Boltzmann equation in the hybrid HSE06 gives Bi6O8S in R-3 a mode-averaged phonon linewidth normalized by frequency at room temperature with the HSE06 hybrid functional of 9.2 %. DFT (r2SCAN) gives BaZnAsF in P4/nmm a density ρ of 5.69 g/cm³ and an energy above the convex hull of competing phases of -24 meV per atom. r2SCAN, for the best-conducting or the mean polarisation gives TaAu3 in I4/mmm (remark: above a zero of ε1 at 1.34 eV that is too damped to count) a lowest plasmon energy (best-conducting or mean polarization) of 12.10 eV. DFT (r2SCAN) predicts that ZnBe3Te4 in R3m has a G of 36 GPa and an elastic modulus (E) of 90 GPa. DFT (r2SCAN) predicts that a (001) slab of Sr3Ge2O7 in I4/mmm has an ionization potential of 3.79 eV. Boltzmann equation in r2SCAN, with Mg's mass set to 40.1 predicts that CaMgGeO4 olivine (temperature: 300, mass of: Mg, mass: 40.1) has a r2SCAN Boltzmann-transport lattice thermal conductivity κ_lat at room temperature, averaged over x, y and z, with the mass of one element artificially changed of 6.62 W/m-K, a largest principal value of the r2SCAN BTE lattice thermal conductivity tensor at room temperature with the mass of one element artificially altered of 8.00 W/m-K, a lattice thermal conductivity along the least conductive direction at room temperature (BTE, r2SCAN, one element's atomic mass modified) of 4.79 W/m-K, a ratio of κph along the most conductive direction to that along the least conductive at room temperature with one element assigned a different mass (Boltzmann transport, r²SCAN meta-GGA) of 1.67, an isotopically pure average lattice thermal conductivity at room temperature (r2SCAN, BTE, one element's mass changed) of 6.74 W/m-K and an average phonon linewidth-to-frequency ratio at room temperature from the r2SCAN Boltzmann transport equation with the mass of one element modified of 1.83 %. PBE0 predicts that SrSiO3 in P-1 has a mean atomic volume of 14.3 Å3/atom. Experiment gives SrSiO3 (C2/c) a volume of 14.87 Å³/atom (293 K, diffraction). r2SCAN+rVV10 gives the (11-2) surface of Cu2HgGeTe3S in Cm a surface energy per unit area of 0.51 J/m2. r2SCAN+rVV10 gives the (11-23) surface of KZnAs in P-6m2 a surface energy per unit area of 0.60 J/m2. Boltzmann equation in r2SCAN+U, with Mg's mass set to 81 predicts that Mg2Sn3O8 in P6_3mc (temperature: 300, mass of: Mg, mass: 81.0) has a directionally averaged κL at room temperature from the r2SCAN+U phonon BTE with one element's mass altered of 8.42 W/m-K, a κL along the highest-κL direction with one element's mass modified (BTE, r²SCAN+U, 300 K) of 9.79 W/m-K, a minimum over directions of the lattice thermal conductivity κl at room temperature from r2SCAN+U Boltzmann transport with mass substitution on one element of 5.66 W/m-K, a lattice thermal conductivity anisotropy ratio κ_max/κ_min at room temperature (BTE, r2SCAN+U, one element's mass changed) of 1.73, a directionally averaged lattice thermal conductivity of the isotopically pure crystal at room temperature from the Boltzmann transport equation using r²SCAN+U, with an altered atomic mass for one element of 8.62 W/m-K and an average frequency-normalised phonon broadening at room temperature from Boltzmann transport in r2SCAN+U with a modified mass for one element of 1.28 %. PBEsol, from the optical spectrum predicts that Ni2GaS3 in Cc (wavelength: 633, thickness: 10) has a Drude plasma frequency of 3.02 eV. r2SCAN+rVV10 gives MgCd3S4 in P-43m a largest squared coupling factor of the longitudinal thickness mode of 2.2 %, a maximum longitudinal piezoelectric strain coefficient of 7.6 pC/N, a maximum longitudinal piezoelectric constant e33 of 0.39 C/m2, a maximum e31,f of 0.38 C/m2, a maximum longitudinal piezoelectric voltage coefficient of 99.3 mV m/N and a maximum energy harvesting figure of merit e31,f²/ε of 2.0 GPa.